Task: estimate the PBEsol result for the (100) Ge2Hf2Ta surface in P4/mbm, tetragonal (10.3 Å film).
Answer: density of states within about 0.2 eV of the Fermi level 0.729 states/eV per atom

Task: estimate the r2SCAN result for the (100) surface of Ca2MgRh2 in P4/mbm (6.9 Å film).
Answer: work function 2.98 eV

Task: estimate the HSE06 result for the (110) Co4Mn surface in I4/m, tetragonal (7.7 Å film).
Answer: work function 4.35 eV

Task: estimate the r2SCAN result for the (11-20) surface of CuZnTe2 in P3m1 (4.1 Å film).
Answer: surface energy 0.34 J/m²

Q: What does BEEF-vdW give for the (11-20) IrLiMnO6 surface in P312, trigonal (10.0 Å film)?
A: The density of states within about 0.2 eV of the Fermi level is 0.498 states/eV per atom, the spin polarisation near the Fermi level is 27.17 % and the largest spin moment on one atom is 2.636 μB.

Q: What does HSE06 give for the (100) Cu4Pt5 surface in I4/mmm, tetragonal (12.1 Å film)?
A: The work function is 5.00 eV.

Task: estimate the MS-B86bl result for neutral Pd on the In site in In4Mg5Pd4 in P-1, triclinic (26-atom cell).
Answer: density of states within about 0.4 eV of the Fermi level 0.318 states/eV per atom

Task: estimate the TM result for Co3Ir5Ru4 in C2, monoclinic (remark: doubtful: it includes the strain energy of another functional's geometry).
Answer: energy of mixing from RuCo2 and RuIr2 in the Immm structure -3.805 meV/atom

Task: estimate the rev-vdW-DF2 result for the (11-20) surface of Y2GaTe in R-3m (10.1 Å film).
Answer: work function 3.35 eV

Task: estimate the r2SCAN result for CaNi2RuO6 in R3.
Answer: lattice constant a 5.163 Å and lattice constant c 13.97 Å

Task: estimate the HSE06 result for Rb3Mn2Br7 in I4/mmm (remark: not the ground state).
Answer: calculated widest gap near the Fermi level 3.094 eV, calculated gap between filled and empty levels 3.094 eV and largest spin moment on one atom 4.661 μB

Q: What does PBEsol give for the (11-20) surface of YScAsTe in R3m (6.0 Å film)?
A: The work function is 3.53 eV.

Q: What does HSE06 give for a neutral S-on-Pb antisite (next to 6 Se) in Pb6SSe4Te in P1 (36-atom cell)?
A: The calculated widest gap near the Fermi level is 0.352 eV, the calculated gap between filled and empty levels is 0.223 eV, the net spin moment of the cell is 2 μB and the largest spin moment on one atom is 0.629 μB.

Task: estimate the r2SCAN result for As2In5N2P in R3m, rhombohedral.
Answer: formation energy -0.06 eV per atom

Q: What does WC give for the (10-10) Al3RhRu2 surface in P-3m1, trigonal (10.9 Å film)?
A: The work function is 4.37 eV.

Task: estimate the r2SCAN result for the (010) surface of Au5Zn2Al2 in C2/m (8.7 Å film).
Answer: density of states within about 0.2 eV of the Fermi level 0.306 states/eV per atom

Q: What does HSE06 give for the (110) FeGaV2 surface in Ama2, orthorhombic (7.5 Å film) (remark: doubtful: it includes the strain energy of another functional's geometry)?
A: The surface energy is 2.47 J/m².

Q: What does vdW-DF3-opt1 give for AlB2-type ZrB2 in P6/mmm?
A: The density of states within about 0.4 eV of the Fermi level is 0.109 states/eV per atom.

Task: estimate the MS-PBEl result for the (110) CoIrZnZr surface in F-43m, cubic (8.7 Å film).
Answer: density of states within about 0.2 eV of the Fermi level 0.639 states/eV per atom

Q: What does r2SCAN give for CuFeSi4Ti4 in Cm, monoclinic?
A: The mean distance from Fe to its 4 nearest neighbours is 2.251 Å and the mean distance from Cu to its 4 nearest neighbours is 2.301 Å.

Q: What does PBEsol give for Zn substituting for Nb in Ba2LaNbO6 in C2/m, monoclinic (1 in 4) (remark: doubtful)?
A: The net spin moment of the cell is 0.282 μB and the largest spin moment on one atom is 0.025 μB.

Q: What does r2SCAN give for Pd substituting for Rh in LaRhSb2 in C2/m (1 in 8) (remark: doubtful: the cells may differ in a second way, such as a distortion that only some of them made, so their differences needn't come from the stated change)?
A: The lattice constant a is 6.340 Å, the lattice constant b is 6.471 Å, the lattice constant c is 10.47 Å and the change in volume per atom is 1.061 %.

Experiment gives GePtSe (Pca21) a volume of 18.24 Å³/atom (diffraction).
Q: What does PBEsol give for GePtSe in Pca21, orthorhombic?
A: The volume is 18.2 Å³ per atom.

Task: estimate the PET-OMAD-S (machine-learned potential) result for the (100) GeIn2N4Zn surface in I-42m, tetragonal (9.5 Å film).
Answer: surface energy 2.36 J/m²